Computed values

formula  space group  experiment  method  volume per atom [Å^3/atom]
orthorhombic LiNb2O5  Cmcm  -  HSE06 hybrid DFT  12
triclinic Ni2Rh13  P-1  -  r2SCAN meta-GGA  13
RbYZnTe3  Cmcm  -  HSE06 hybrid DFT  35
tetragonal Ti6Ga2C  P4/mmm  -  DFT (PBEsol)  15
orthorhombic Tl2Ag2GeTe4  Fmm2  -  r2SCAN+rVV10  30
tetragonal BaPt2SnBi  P4/nmm  -  r2SCAN meta-GGA  25
orthorhombic Mn3Al4  Immm  -  revTPSS  13
monoclinic AlO(HNO3)13(XeF2)16(NO3)2(OH)·H2O  Cm  -  r2SCAN+D4  15
cubic ordered In0.75Al0.25P  P-43m  -  r2SCANh  24
cubic Dy4Sb3  I-43d  -  r2SCAN meta-GGA  27
rhombohedral La15BiGa16O48  R32  -  HSE06 hybrid DFT  12
cubic La12Ni6Ga  Im-3  -  r2SCAN meta-GGA  28
tetragonal SmCo9Si4  I4/mcm  volume 12.45 Å³/atom (diffraction)  r2SCAN meta-GGA  12
triclinic Ti7O13  P-1  volume 10.52 Å³/atom (diffraction)  r2SCAN meta-GGA  11
rhombohedral Hg3In2S6  R3  -  r2SCAN meta-GGA  26
monoclinic HfTa5C4  C2/m  -  r2SCAN meta-GGA  13
CaZn2As2  P-3m1  volume 21.03 Å³/atom (diffraction)  r2SCAN meta-GGA  21
monoclinic AlIrO4  P2_1/c  -  r2SCAN meta-GGA  10
alpha-Cu3V2O8  -  volume 11.98 Å³/atom (diffraction)  r2SCAN+U  12
rhombohedral Zr2NiAl3  R-3m  -  r2SCAN meta-GGA  17
ZnGaAlO4  Imma  -  r2SCAN meta-GGA  10
LiCu2As2  C2/m  -  r2SCAN meta-GGA  16
MgHgB4C16N16  P-3m1  -  HSE06+D3  16
orthorhombic BaTa2O6  Pbam  -  HSE06 hybrid DFT  14